DFT results

According to r2SCAN+rVV10, monoclinic K3Ta2AsSe11 in Cc, no. 9 has a formation energy from the elements of -0.8 eV atom⁻¹.
At the vdW-DF-cx level, sinoite (Si2ON2) shows a formation energy from the elements of -1.7 eV atom⁻¹. Experimentally, Si2ON2 (Cmc21) has a formation enthalpy of -925 kJ/mol (sinoite, 298.15 K).
At the PBE+D3 level, FePS3 in C2/m (remark: D3 may have made this false) shows a formation energy from the elements of -0.3 eV atom⁻¹.
According to r2SCANh, orthorhombic CsYHgSe3 in Cmcm, no. 63 has a formation energy from the elements of -1.5 eV atom⁻¹.
At the r2SCAN+rVV10 level, MnTiO3-I shows a formation energy from the elements of -2.9 eV atom⁻¹. In experiments on MnTiO3 (R-3), the formation enthalpy is -1358.6 kJ/mol (pyrophanite, 298.15 K).
At the MS2 level, Cd2SiO4 in Fddd shows a formation energy from the elements of -1.9 eV atom⁻¹.
According to DFT (LDA), zincblende CuBr has a formation energy from the elements of -0.2 eV atom⁻¹. In the lab, CuBr (F-43m) shows a formation enthalpy of -104.6 kJ/mol (sphalerite).
At the rVV10 level, orthorhombic Rb(H2SeO3)(HSeO3) in P212121, no. 19 shows a formation energy from the elements of -1.1 eV atom⁻¹.
According to DFT (LDA), orthorhombic CsSmGeSe4 in P212121, no. 19 has a formation energy from the elements of -1.2 eV atom⁻¹.
According to B3LYP, tetragonal Mn15Si26 in I-42d, no. 122 has a formation energy from the elements of 0.2 eV atom⁻¹.
According to revPBE, trigonal CaMg2Bi2 in P-3m1, no. 164 has a formation energy from the elements of -0.5 eV atom⁻¹.
At the MS2 level, tetragonal Cd3As2 in I41/acd, no. 142 shows a formation energy from the elements of 0.0 eV atom⁻¹. In the lab, it shows a formation enthalpy of -38.1 kJ/mol (tetragonal, 298 K).
According to revPBE+D3, orthorhombic Cr2SiO4 in Fddd, no. 70 (remark: D3 may have made this false) has a formation energy from the elements of -2.0 eV atom⁻¹.
At the r2SCAN+D3 level, monoclinic MnB4 in P21/c, no. 14 shows a formation energy from the elements of -0.3 eV atom⁻¹.
According to rVV10, cubic Zr3N4 has a formation energy from the elements of -1.6 eV atom⁻¹.
At the hybrid DFT (HSE06) level, triclinic Ba2B10O17 in P-1, no. 2 (remark: it relaxed far from the starting structure) shows a formation energy from the elements of -2.7 eV atom⁻¹.
According to PBE0, tetragonal CeC2 in I4/mmm has a formation energy from the elements of -0.3 eV atom⁻¹. When it is measured, the formation enthalpy is -76.21 kJ/mol (298 K, direct synthesis calorimetry).
At the r2SCAN0 level, triclinic Rb2In2(Te4O10)(TeO3)2 in P-1, no. 2 shows a formation energy from the elements of -1.3 eV atom⁻¹.
According to DFT-PBE, orthorhombic PdSe2 has a formation energy from the elements of -0.3 eV atom⁻¹.
At the r2SCANh level, triclinic K2Mn(SO4)2·2H2O in P-1, no. 2 shows a formation energy from the elements of -1.7 eV atom⁻¹. Experimentally, K2Mn(SO4)2(H2O)2 (phase not stated) has a formation enthalpy of -743.7 kcal/mol (298 K).
At the revPBE level, monoclinic K3Nb2AsSe11 in Cc, no. 9 shows a formation energy from the elements of -0.7 eV atom⁻¹.
At the rVV10 level, orthorhombic LaGaO3 in Pnma, no. 62 shows a formation energy from the elements of -2.8 eV atom⁻¹.
At the revPBE level, orthorhombic AgVO2(IO3)2 in Pccn, no. 56 (remark: it relaxed far from the starting structure) shows a formation energy from the elements of -0.7 eV atom⁻¹.
At the DFT-PBEsol level, NaAsSe2 in Pbca shows a formation energy from the elements of -0.5 eV atom⁻¹.